Calculated properties

We ran PBE on Cd3MnO4 (space group Pm-3m) (uniaxial strain ∥ [001]: -4.5%) and found that its magnetization M is 0.0 Bohr magnetons per atom.
We ran BLYP on Co5Pd (space group R32) (uniaxial strain ∥ [1-100]: -1%) and found that its magnetization M is 1.4 Bohr magnetons per atom.
We ran PBE on MnCd3 (space group P4/mmm) and found that its magnetization M is 0.0 Bohr magnetons per atom.
We ran PBE+D3(BJ) on WVS4 (space group P-6m2) and found that its magnetization M is 0.1 Bohr magnetons per atom.
When CePdBi (space group F-43m) is calculated with PBEsol, the magnetization M is 0.3 Bohr magnetons per atom.
We ran WC on CoAgAl2 (space group P4/mmm) (biaxial ε∥ = -1%, (001) plane) and found that its magnetization M is 0.1 Bohr magnetons per atom.
When VFeN2 (space group P-4m2) (uniaxial strain ∥ [100]: -1%) is calculated with PBEsol, the magnetization M is 0.1 Bohr magnetons per atom.
We ran r2SCAN on TiPbCSn (space group P3m1) and found that its magnetization M is 0.3 Bohr magnetons per atom.
When siderite (FeCO3) (space group R-3c) (cell parameters taken from MnCO3) is calculated with PBE, the magnetization M is 0.0 Bohr magnetons per atom.
When CoNiCu2 (space group P3m1) (biaxial ε∥ = -2.4%, (0001) plane) is calculated with PBEsol, the magnetization M is 0.4 Bohr magnetons per atom.
We ran HSEsol on SrFe2ZrO6 (space group R32) and found that its magnetization M is 0.0 Bohr magnetons per atom.
When FeCo2Ni3 (space group C2/m) is calculated with LDA, the magnetization M is 1.3 Bohr magnetons per atom.
When SrNi2Al2O6 (space group I4/mcm) is calculated with PBE+U, the magnetization M is 0.0 Bohr magnetons per atom.
When Mn2SnMoO7 (space group Cm) (-2% biaxial strain in the (001) plane) is calculated with LDA, the magnetization M is 0.9 Bohr magnetons per atom.
When TiFe6Si6 (space group Cmmm) is calculated with TPSS (remark: doubtful), the magnetization M is 0.0 Bohr magnetons per atom.
We ran PBEsol on L10 FePd (at p = 5 GPa) and found that its magnetization M is 1.6 Bohr magnetons per atom. Measurements on Fe0.5Pd0.5 (alloy, Fm-3m) at ambient pressure find a saturation moment per atom of 1.604 μB.